Calculated properties

Calculations on Al_{Si} (next to 2 Si, 3 Ti and 4 Zr) in ordered Zr0.5Ti0.5Si (space group Pmn2_1) (substituted fraction x = 1/16) with DFT (PBEsol) yield a density of states within about 0.4 eV of the Fermi level of 0.388 states/eV per atom.
Calculations on HfTi4Se10 (space group P-3m1) with PBE+D3(BJ) yield a density of states within about 0.4 eV of the Fermi level of 0.296 states/eV per atom.
Calculations on Bi substituting for Ge in Pd2SiGe (space group Pmc21) (12.5% Bi) with r2SCAN+rVV10 yield a density of states within about 0.4 eV of the Fermi level of 0.286 states/eV per atom.
With DFT (PBE), we obtain for antiperovskite Sc3AlC (space group Pm-3m) a density of states within about 0.4 eV of the Fermi level of 0.350 states/eV per atom.
With PW91, we obtain for famatinite-type Cu3AsSe4 a density of states within about 0.4 eV of the Fermi level of 0.390 states/eV per atom.
Calculations on Al2Cu (space group P-3m1) with r2SCAN meta-GGA yield a density of states within about 0.4 eV of the Fermi level of 0.256 states/eV per atom.
With r2SCAN meta-GGA, we obtain for neutral C_{In} in niobium indium carbide MAX phase (32 atoms/cell) a density of states within about 0.4 eV of the Fermi level of 0.440 states/eV per atom.
Calculations on Ni (space group Fm-3m) with DFT (PBEsol) yield a density of states within about 0.4 eV of the Fermi level of 1.509 states/eV per atom, a spin polarisation near the Fermi level of -66.70 %, a shear modulus (Hill average) of 110.6 GPa, a Young's modulus (Hill average) of 286.1 GPa, an elastic constant C11 of 323.3 GPa and an elastic constant C12 of 184.3 GPa. Measurements on it find a shear modulus of 77 GPa (approximate), a Young's modulus of 207 GPa (bulk), a C11 of 248.1 GPa (single crystal, 300 K) and a C12 of 150 GPa (10 MHz pulse-echo).
With DFT (PBE), we obtain for WMoN2 (space group P63/mmc) a density of states within about 0.4 eV of the Fermi level of 0.421 states/eV per atom.
With MS2, we obtain for neutral V_{Hf} in HfTiCN (space group R3m) (28 atoms/cell) a density of states within about 0.4 eV of the Fermi level of 0.197 states/eV per atom.
Calculations on N_{C} (site 1 of 3) in tin carbide (SnC) (space group P3m1) (doped with 16.7% nitrogen) with DFT (PBE) yield a density of states within about 0.4 eV of the Fermi level of 0.220 states/eV per atom.
Calculations on KSnO3 (space group P4mm) with DFT (PBEsol) (remark: doubtful) yield a density of states within about 0.4 eV of the Fermi level of 0.732 states/eV per atom.
Calculations on Ni substituting for Cr in Sr3CrN3 (space group P63/m) (1 in 4) with PW91 yield a density of states within about 0.4 eV of the Fermi level of 0.298 states/eV per atom, a spin polarisation near the Fermi level of -18.75 %, a net spin moment of the cell of 1.702 μB and a largest spin moment on one atom of 0.730 μB.
Calculations on In_{Si} (site 4 of 4) in PdNi3Si4 (space group Pm) (doped with 6.25% indium) with DFT (PBE) yield a density of states within about 0.4 eV of the Fermi level of 0.304 states/eV per atom.
With DFT (PBEsol), we obtain for neutral V_{Au} in C1b SnMnAu (24 atoms/cell) a density of states within about 0.4 eV of the Fermi level of 0.363 states/eV per atom, a spin polarisation near the Fermi level of 14.59 % and a largest spin moment on one atom of 3.840 μB.
Calculations on O substituting for N (site 3 of 3) in Ti6CN5 (space group C2/m) (10% O) with r2SCAN meta-GGA yield a density of states within about 0.4 eV of the Fermi level of 0.381 states/eV per atom.
With revTPSS, we obtain for Si_{Ga} (site 2 of 2) in GaB2As3 (space group P3m1) (doped with 25% silicon) a density of states within about 0.4 eV of the Fermi level of 0.184 states/eV per atom.
With r2SCAN meta-GGA, we obtain for PdNiSi (space group Amm2) a density of states within about 0.4 eV of the Fermi level of 0.251 states/eV per atom.
With r2SCAN meta-GGA, we obtain for Pb_{Zr} (3-fold site) in MoZrN2 (space group P-6) (doped with 11.1% lead) a density of states within about 0.4 eV of the Fermi level of 0.252 states/eV per atom.
With DFT (PBE), we obtain for Li_{Cu} (next to 9 Cu and 3 Ni) in Cu2AgNi (space group P2_1/m) (doped with 25% lithium) a density of states within about 0.4 eV of the Fermi level of 0.571 states/eV per atom.
With rev-vdW-DF2, we obtain for NbTaCN (space group Pmm2) a density of states within about 0.4 eV of the Fermi level of 0.387 states/eV per atom.
Calculations on TiRuSi (space group Pnma) with DFT (PBE) yield a density of states within about 0.4 eV of the Fermi level of 0.612 states/eV per atom.
With DFT (PBE), we obtain for neutral Al_{V} in AlV2O4 (space group I4_1/amd) (28 atoms/cell) (remark: doubtful) a density of states within about 0.4 eV of the Fermi level of 0.302 states/eV per atom and a spin polarisation near the Fermi level of -4.95 %.
Calculations on TaNbN2Br2 (space group P3m1) with SCAN yield a density of states within about 0.4 eV of the Fermi level of 0.420 states/eV per atom.
With r2SCAN meta-GGA, we obtain for PaSO (space group F-43m) a density of states within about 0.4 eV of the Fermi level of 1.321 states/eV per atom.
Calculations on Ti_{Hf} in rock-salt hafnium carbide (substituted fraction x = 1/16) with r2SCAN meta-GGA yield a density of states within about 0.4 eV of the Fermi level of 0.122 states/eV per atom.
With PBEsol+SOC, we obtain for ZrTi7N4 (space group Amm2) a density of states within about 0.4 eV of the Fermi level of 0.533 states/eV per atom.
Calculations on Nb substituting for W in TaWMo (space group I4mm) (11.1% Nb) with DFT (PBE) yield a density of states within about 0.4 eV of the Fermi level of 0.483 states/eV per atom.
Calculations on Bi_{Te} (next to 3 Nb) in WNbS2Te2 (space group P3m1) (doped with 12.5% bismuth) with DFT (PBEsol) yield a density of states within about 0.4 eV of the Fermi level of 0.394 states/eV per atom.
Calculations on RhAg3 (space group Pm-3m) with DFT (PBEsol) yield a density of states within about 0.4 eV of the Fermi level of 0.782 states/eV per atom, a Drude plasma energy (mean over directions) of 5.255 eV, a resistivity times mean free path, ρλ (mean over directions) of 9.034 10⁻¹⁶ Ω m² and an energy of mixing from Rh and Ag in the Fm-3m structure of 231.3 meV/atom.
With DFT (PBEsol), we obtain for neutral Hf_{i} in NiTiHf2Si8 (space group Pm) (24 atoms/cell) a density of states within about 0.4 eV of the Fermi level of 0.386 states/eV per atom.
Calculations on CsErSe3S (space group Aem2) with DFT (PBEsol) (remark: not the ground state) yield a density of states within about 0.4 eV of the Fermi level of 0.892 states/eV per atom, a spin polarisation near the Fermi level of -78.17 %, a largest spin moment on one atom of 2.653 μB and an energy of mixing from CsErSe4 and CsErS4 in the P4/nbm structure of 10.98 meV/atom.